DFT results

[anisotropic Eliashberg theory in r²SCAN] tetragonal strontium palladium silicide (SrPdSi3) in No. 107: superconducting temperature by anisotropic Eliashberg theory in r2SCAN = 3.0 K
[r2SCAN meta-GGA] orthorhombic FNbO2 in No. 28: electronic permittivity = 4.26, lowest optical vibration = -26 cm⁻¹, highest vibration at Γ, with the longitudinal shift = 1018 cm⁻¹, largest principal refractive index = 2.27, largest principal Born charge of Nb = 9.37 e
[optB86b-vdW] trigonal Bi2Ge2S5 in No. 164: theoretical band gap = 0.58 eV
[r²SCAN, of the electrons alone, at long wavelengths] rock-salt BaO in Fm-3m: refractive index = 1.970, birefringence = 0.000; vs experimental value: refractive index 1.98 (rock-salt, at 589 nm)
[r²SCAN+rVV10] orthorhombic magnesium chloride (MgCl2) in No. 62: volume = 21.7 Å³/atom; vs experimental value: MgCl2 (P-3m1): volume 22.68 Å³/atom (diffraction)
[HSE06 hybrid DFT] cubic sodium scandium sulfide (NaScS2) in No. 227: theoretical band gap = 2.58 eV
[r²SCAN+D4, for its lowest face] tetragonal SbTeTh in No. 129: surface energy = 0.46 J/m², work function = 3.86 eV
[DFT (PBEsol)] hexagonal Sr4Cu3Ga intermetallic in No. 187: net moment = 0.00 μB/atom
[r²SCAN, of the electrons alone, at long wavelengths] orthorhombic lithium titanium tungsten oxide (Li2TiWO6) in No. 34: refractive index = 2.244, birefringence = 0.247
[HSE06 hybrid DFT] Sr2YTaO6 in P21/c: theoretical least direct gap = 5.53 eV; vs experimental value: band gap 4.7 eV (powder, diffuse reflectance)
[DFT (PBE)] orthorhombic barium lutetium copper selenide (BaLuCuSe3) in No. 63: energy of formation = -1.55 eV/atom
[r2SCAN meta-GGA] orthorhombic BNNb2 in No. 63: width of the hyperbolic range of photon energy = 0.00 eV, chroma C* = 3, lightness L* = 74, redness a* = 3, yellowness b* = 1, least plasma energy over polarisations = 3.12 eV
[r²SCAN+rVV10] tetragonal AgKPo in No. 129: energy of formation = -0.58 eV/atom
[r2SCAN meta-GGA] tetragonal lithium platinum antimonide (LiPtSb) in No. 131: density = 9.13 g/cm³, cohesive energy = 3.99 eV/atom, states at Fermi level = 0.149 per eV per atom
[r²SCAN+rVV10] trigonal tin fluoride (Sn2F) in No. 164: net moment = 0.00 μB/atom
[BEEF-vdW] LaRuP in Pnma: density = 7.16 g/cm³, states at Fermi level = 0.69 per eV per atom
[HSE06 hybrid DFT] orthorhombic ClInTe in No. 58: theoretical band gap = 2.45 eV
[r2SCAN meta-GGA] MoPt in P4/mmm: energy of formation = -0.28 eV/atom
[r²SCAN+rVV10] trigonal H3K3Pb3SiSn2 in No. 157: volume = 27.3 Å³/atom
[r²SCAN+rVV10] triclinic BrCl4Cs in No. 2: density = 3.15 g/cm³, energy above competing phases = 8 meV/atom, cohesive energy = 2.20 eV/atom
[PBEsol, of the electrons alone, at long wavelengths] trigonal cesium sodium actinium oxide (CsNaAc2O4) in No. 156: refractive index = 1.995, birefringence = 0.135
[DFT (PBEsol)] ErTaO4 in P2/c: rise of pressure for each kelvin at fixed volume and 300 K by PBEsol = 3.75 MPa/K
[r2SCAN meta-GGA] Cs3TlCl4 in Pm-3m: density = 3.81 g/cm³, energy above competing phases = 23 meV/atom, cohesive energy = 3.12 eV/atom
[DFT (PBEsol)] cubic PoTh in No. 221: phonon-limited resistivity at 300 K = 8.7 μΩ cm
[r2SCAN meta-GGA] orthorhombic mercury cadmium titanium oxide (HgCdTi2O6) in No. 31: theoretical Kane energy of the transition across the least direct gap = 0.07 eV
[PBEsol, harmonic] cubic Ir2BeGa intermetallic in No. 225: lowest optical phonon at Γ (negative if imaginary) by PBEsol = 155 cm⁻¹, highest phonon at Γ without the LO shift by PBEsol = 355 cm⁻¹, lowest phonon among the waves that double the cell (negative if imaginary) by PBEsol = 95 cm⁻¹, most imaginary phonon (negative, or 0 if there is none) by PBEsol = 0 cm⁻¹, top of the phonon spectrum by PBEsol = 399 cm⁻¹, mean phonon frequency by PBEsol = 210 cm⁻¹
[a learned potential, at 300 K with vibrations, on a structure that the potential relaxed and DFT didn't] orthorhombic copper fluoride (CuF2) in No. 61: volume at 300 K with vibrations by a learned potential = 10.98 Å³ per atom; vs experimental value: CuF2 (P21/c): volume 11.45 Å³/atom (diffraction)
[r²SCAN+D4] orthorhombic Y3Rh intermetallic in No. 62: volume = 27.0 Å³/atom
[r2SCAN meta-GGA] monoclinic O2S4Ti3 in No. 12 (remark: without LO-TO splitting): top optical phonon = 872 cm-1
[r2SCAN meta-GGA] tetragonal IRaTe in No. 100: density = 6.14 g/cm³, energy above competing phases = -2 meV/atom, cohesive energy = 3.38 eV/atom
[r2SCAN meta-GGA] cubic LiZrRhPt intermetallic in No. 216: energy of formation = -0.82 eV/atom
[r2SCAN meta-GGA] NaSnP in R3m: electronic permittivity = 8.94